Simulation summary

- La4FeSb2S10 (Pbcm): RPBE enthalpy of formation -1.32 eV atom⁻¹
- spinel HgCr2Se4: r²SCAN+D4 enthalpy of formation -0.72 eV atom⁻¹
- triclinic NaYbP2S6 (#2): LDA enthalpy of formation -0.85 eV atom⁻¹
- MnP-type IrSi: r²SCAN+D4 enthalpy of formation -0.75 eV atom⁻¹ [measured: formation enthalpy = -128.8 kJ/mol (powder, high-temperature direct synthesis calorimetry)]